DFT results

formula	space group	case	method	remark	result	measured
cubic SrTiO$_{3}$	Pm-3m	neutral Sr vacancy ($\mathrm{V_{Sr}}$), 40-site supercell	revPBE	-	calculated largest eigenvalue gap in the neighborhood of the Fermi level 2.015 eV; calculated energy gap between occupied and unoccupied states 0.000 eV	undoped SrTiO3 (Pm-3m): band gap = 3.2 eV (298 K)
L12 PdPt$_{3}$	-	-	LAK	-	average volume per atom 16.0 Å³ per atom	-
Zn$_{2}$SiGeAs$_{4}$	I-4	-	DFT-PBEsol	-	calculated energy band gap 0.62 eV	-
MgSiO$_{3}$(11-20) surface	R3c	slab thickness = 9.7 Å	DFT (r2SCAN)	-	ionization energy 6.76 eV	-
Al$_{2}$CTe	R3m	neutral Al vacancy ($\mathrm{V_{Al}}$) (4-fold site), 28-site supercell	DFT-PBEsol	-	average outward relaxation of the first-neighbor shell around the defect 0.248 angstrom; largest displacement magnitude among host-lattice atoms 0.248 angstrom	-
ordered CdI$_{1.5}$Cl$_{0.5}$	R-3m	neutral Cd self-interstitial ($\mathrm{Cd_{i}}$), relative to the pure elements, supercell of 24 atoms	RPBE	doubtful: it includes the strain energy of another functional's geometry	formation energy E$_{f}$ 1.74 eV	-
ordered Sn$_{0.2}$Si$_{0.3}$Ge$_{0.5}$	Cm	neutral Ge-on-Si antisite defect ($\mathrm{Ge_{Si}}$) (site 2 of 3), 30-site supercell	hybrid DFT (HSE06)	-	calculated largest eigenvalue gap in the neighborhood of the Fermi level 0.956 eV; calculated energy gap between occupied and unoccupied states 0.956 eV	-
HfTa$_{3}$(010) surface	Cmmm	slab thickness = 4.7 Å	DFT-PBE	-	WF 4.49 eV	-
L12 LaPd$_{3}$(111) surface	Pm-3m	slab thickness = 9.6 Å	rev-vdW-DF2	-	WF 3.85 eV	-
ScCuSTe	Pmm2	substitutional Zr impurity at the Sc site ($\mathrm{Zr_{Sc}}$), 1 out of 8	DFT (LDA)	-	calculated energy gap between occupied and unoccupied states 0.000 eV	-
Cs2Pb2Cl3Br3	Pmmm	-	DFT (LDA)	-	average volume per atom 36.1 Å³ per atom	-
zircon-type ScAsO$_{4}$	-	-	MACE-MPA-0 (machine-learned potential)	-	heat of formation -2.40 eV atom⁻¹	-
ordered Hf$_{0.5}$Ti$_{0.5}$O$_{2}$	Pmmm	-	rSCAN	doubtful: it includes the strain energy of another functional's geometry	heat of formation -3.59 eV atom⁻¹	HfTiO4 (orthorhombic alpha-PbO2 type, disordered, Pbcn): formation enthalpy = -2034 kJ/mol, or -3.513 eV/atom (powder, 298 K, oxide-melt solution calorimetry with tabulated oxide enthalpies)
WZ AlAs	-	-	revPBE	doubtful: it includes the strain energy of another functional's geometry	heat of formation -0.49 eV atom⁻¹	AlAs (F-43m): formation enthalpy = -120 kJ/mol, or -0.61 eV/atom (298 K, thermochemical tables)
M'-YTaO$_{4}$	-	substitutional N impurity at the O site ($\mathrm{N_{O}}$) (4-fold site), 1 out of 16	WC	doubtful: it includes the strain energy of another functional's geometry	substitution energy 4.82 eV	-
fluorite-type AuAl$_{2}$	-	-	revPBE	-	density of states N(E) averaged over approximately E$_{F}$ ± 0.4 eV 0.301 states/eV per atom	-
PtNiO4	C2/m	-	PBE+D3(BJ)	-	cell length a 8.897 angstrom; b 2.996 angstrom; c-axis length 5.168 angstrom; theoretical density 7.843 g/cm3; average nearest-neighbour interatomic distance 1.926 angstrom; lattice parameter β (conventional cell) 102.4 deg	-
CaSO$_{4}$	F-43m	-	DFT-PBEsol	-	calculated energy band gap 5.18 eV	-
PtCuAl$_{4}$(110) surface	Cmme	slab thickness = 8.9 Å	DFT-PBEsol	-	density of states N(E) averaged over approximately E$_{F}$ ± 0.2 eV 0.415 states/eV per atom	-
InGaNAs(11-20) surface	R3m	slab thickness = 3.7 Å	DFT (r2SCAN)	-	calculated energy band gap 1.54 eV	-
InI(010) surface	Cmcm	slab thickness = 6.2 Å	HSE06@PBE	-	calculated energy band gap 2.73 eV	-
MgCd$_{2}$Te$_{3}$(11-20) surface	P3m1	slab thickness = 9.3 Å	DFT-PBE	-	average nearest-neighbour interatomic distance 2.788 angstrom; film thickness measured between the outermost atomic centers 7.477 angstrom; minimum distance between any two atoms 2.761 angstrom	-
PbTa$_{3}$C$_{2}$Ge$_{2}$	Cmm2	-	DFT-PBE	doubtful: the average over energy may be far from the value at the Fermi level itself, and can even change the other way	density of states N(E) averaged over approximately E$_{F}$ ± 0.4 eV 0.551 states/eV per atom	-
InGaSbAs	R3m	substitutional Cd impurity at the In site ($\mathrm{Cd_{In}}$), 1 out of 7	DFT-PBEsol	doubtful	substitution energy 0.31 eV	-